formula & symmetry & system & functional & remark & result & experimental value \\
\hline
Ir3NiSi2 & P-4m2 & - & DFT (PBEsol) & - & volume per atom 14.1 Å³ per atom & - \\
TiS & P63/mmc & - & r2SCAN meta-GGA & without LO-TO splitting & highest phonon wavenumber at q = 0 (without LO–TO splitting) 346 cm⁻¹ & - \\
ZrS2 & P63mc & - & MACE-MPA-0+D3(BJ) (machine-learned potential) & - & volume per atom 22.4 Å³ per atom & - \\
Na2LiInBrCl5 & P1 & - & PET-MAD-S 1.6 (machine-learned potential) & - & G_VRH 8.79 GPa; modulus of elasticity (Hill average) 22.25 GPa; maximum zone-centre phonon frequency ω_max of the modelled cell 281.0 cm⁻¹; formation energy referenced to the R3 phases of Na2LiInBr6 and Na2LiInCl6 1.033 meV per atom; Poisson's ratio (Hill) 0.265; longitudinal acoustic velocity (polycrystalline average) 3.168 km/s & - \\
ordered BiTa0.5Nb0.5O4 & P2 & - & r2SCAN meta-GGA & - & volume per atom 13.3 Å³ per atom & - \\
ordered Sc0.25Ga0.25Al0.5N & P4mm & pressure: 6 GPa & MS0 & - & volume per atom 9.3 Å³ per atom & - \\
SbAsN6 & R3 & uniaxially strained by +1% along [11-20] & r2SCAN meta-GGA & - & lattice parameter a 7.037 Å; c 6.564 Å; calculated density 4.930 g/cc; average nearest-neighbor distance 1.579 Å; shortest Sb nearest-neighbour distance 2.160 Å; distance from antimony to the furthest atom in its first coordination sphere 2.169 Å & - \\
Ba2AgSb & R3m & - & PET-MAD-S 1.6+D3(BJ) (machine-learned potential) & - & volume per atom 42.8 Å³ per atom & - \\
hexagonal Li3Sb & P63/mmc & - & DFT (PBEsol) & - & volume per atom 19.2 Å³ per atom & volume = 19.88 Å³/atom (diffraction) \\
rutile VO2 & P42/mnm & at 5 GPa & DFT-LDA & - & density of states N(E) averaged over approximately EF ± 0.2 eV 0.761 states/eV per atom; maximum spin magnetic moment on a single atom 0.000 μB & - \\
Ni4N & Pm-3m & - & mBEEF & - & total magnetic moment per atom 0.39 μB/atom & - \\
SnSi2 & Imma & -0.75% biaxial strain parallel to (001) & r2SCAN meta-GGA & - & density of states N(E) averaged over approximately EF ± 0.2 eV 0.094 states/eV per atom; strain energy 1.124 meV per atom; mean in-plane normal stress in the tension-positive convention -0.937 GPa & - \\
CaO & P63/mmc & +1.5% biaxial strain in the (0001) plane & r2SCAN+D4 & without LO-TO splitting & highest phonon wavenumber at q = 0 (without LO–TO splitting) 528 cm⁻¹ & unstrained CaO (Fm-3m): highest zone-centre phonon = 295 cm⁻¹ (infrared dielectric response) \\
ordered MnIn0.5Al0.5 & P4/mmm & cell parameters taken from Mn2InGa & PET-OMat-S (machine-learned potential) & - & minimum optical phonon frequency ω_min at the Γ point (imaginary modes negative) 109.6 cm⁻¹ & - \\
Ti3Zn2Ge & P4/mmm & - & DFT (PBEsol) & without LO-TO splitting & highest phonon wavenumber at q = 0 (without LO–TO splitting) 265 cm⁻¹ & - \\
VAu2 & Immm & - & HSE06 hybrid DFT & not the ground state; doubtful: it relaxed to a cell whose proportions differ from the given one's by over 8% & density of states N(E) averaged over approximately EF ± 0.2 eV 0.334 states/eV per atom; spin polarisation near the Fermi level -15.97 %; G_VRH 37.83 GPa; modulus of elasticity (Hill average) 101.9 GPa; maximum spin magnetic moment on a single atom 2.544 μB; Poisson's ratio (Hill) 0.347 & - \\
Hg2TiSe2S2 & Fmm2 & - & PET-OMat-S (machine-learned potential) & - & bulk modulus K 22 GPa & - \\
YGeS & P4/nmm & - & optB88-vdW & - & ΔHf -1.54 eV atom⁻¹ & - \\
KMg4SbBi2 & P4/mmm & +2.4% uniaxial strain along [001] & TM & - & strain energy 1.899 meV per atom; σ (uniaxial, tension positive) 0.856 GPa & - \\
KAuH2 & Immm & - & AM05 & - & directionally averaged hole effective mass (harmonic mean) 0.519 m_0 & - \\
Ag2GeO3 & P212121 & - & DFT-LDA & doubtful: it includes the strain energy of another functional's geometry & ΔHf -0.98 eV atom⁻¹ & - \\
CdHg3O4 & Pm & - & r2SCAN+D3(BJ) & - & bulk modulus K 65 GPa & - \\
La2Ru3Fe & R-3m & - & DFT (PBEsol) & - & minimum optical phonon frequency ω_min at the Γ point (imaginary modes negative) 45.93 cm⁻¹ & - \\
Mg3Zn2O5 & I4/mmm & at 3 GPa & GW (G0W0@PBEsol) & - & theoretical smallest direct gap 5.201 eV & - \\